First-principles data

compound; symmetry; system; method; remark; result; expt.
Al2 Ga1 N3; #157; -; r²SCAN; without LO-TO splitting; highest zone-center phonon 729 cm-1; -
La6 N2 S1 Se3; #5; -; HSEsol; -; density of states within about 0.4 eV of the Fermi level 0.333 states/eV per atom; -
H6 Na2 Pd1; #225; -; PET-OMAD-S (machine-learned potential); -; formation energy -0.25 eV/atom; -
Au4 Ta1; #12; -; vdW-DF-C09; doubtful: it includes the strain energy of another functional's geometry; formation energy 0.01 eV/atom; -
A15-type V3Ge; -; -1% [001] uniaxial strain; WC; -; density of states within about 0.2 eV of the Fermi level 1.511 states/eV per atom; -
Cu5 W1; #155; -; SevenNet-0 (machine-learned potential); -; "shear modulus (Hill average) 22.64 GPa; Young's modulus (Hill average) 64.89 GPa; elastic constant C11 209.8 GPa; elastic constant C12 182.8 GPa; elastic constant C13 109.3 GPa; elastic constant C33 236.7 GPa"; -
Sn2PbSi; C2; -; HSE; -; elastic Debye temperature 224.1 K; -
PbCd2S3; Imm2; +4.5% uniaxial strain along [001]; r²SCAN; -; "energy relative to the unstrained cell 2.820 meV/atom; uniaxial stress, positive in tension 0.790 GPa"; -
SnSi5Ge4; Imm2; -; PET-OMAD-S (machine-learned potential); -; formation energy 0.05 eV/atom; -
Cs3Rb3Au4I2; C2/m; -; GGA-PBEsol; -; volume 46.2 Å³/atom; -
Co1 K1 O2; #129; (001) in-plane biaxial strain of +1%; DFT-LDA; not the ground state; largest spin moment on one atom 2.828 μB; -
O8 Ta1 V1 Y2; #119; -; OFR2; -; formation energy -3.19 eV/atom; -
Hf2Au2InGa; P-4m2; -; HSE; -; volume 21.2 Å³/atom; -
ZrCu2SiGe; Cmcm; -; r2SCAN+SOC; -; formation energy -0.41 eV/atom; -
Al1 Ca1 Ni3 Zn1; #10; -1.5% [100] uniaxial strain; PET-OMat-S (machine-learned potential); -; volume 15.0 Å³/atom; -
ZnTiF6; Fm-3m; +3% biaxial strain in the (001) plane; PET-MAD-S 1.6 (machine-learned potential); -; volume 15.3 Å³/atom; -
lithium chloride; #194; -; r2SCAN+D3(BJ)-ATM; -; volume 19.2 Å³/atom; LiCl (Fm-3m): volume 17.00 Å³/atom (diffraction)
Al1 B1 N2; #115; (001) in-plane biaxial strain of +1%; DFT-LDA; -; computed smallest direct gap 2.956 eV; -
Ca2 N2 Sr1; #164; -; HSE; -; computed smallest direct gap 2.933 eV; -
Cu2GeCl6; R-3; -; PET-OMat-S+D3(BJ) (machine-learned potential); without LO-TO splitting; highest zone-center phonon 292 cm-1; -
1T-hafnium diselenide; #164; -1.6% [1-100] uniaxial strain; r2SCAN+D3(BJ); -; volume 25.0 Å³/atom; -
As1 In5 P2 Sb2; #160; -; r²SCAN; -; "lattice constant a 4.387 Å; lattice constant c 53.91 Å; density 5.293 g/cm³; mean distance to the nearest neighbour 2.649 Å"; -
Au1 O2 Y2; #139; -; GGA-PBEsol; without LO-TO splitting; highest zone-center phonon 537 cm-1; -
As5 B1 Ga4; #119; -; HSE; -; lowest optical phonon at the zone centre (negative if imaginary) 65.10 cm⁻¹; -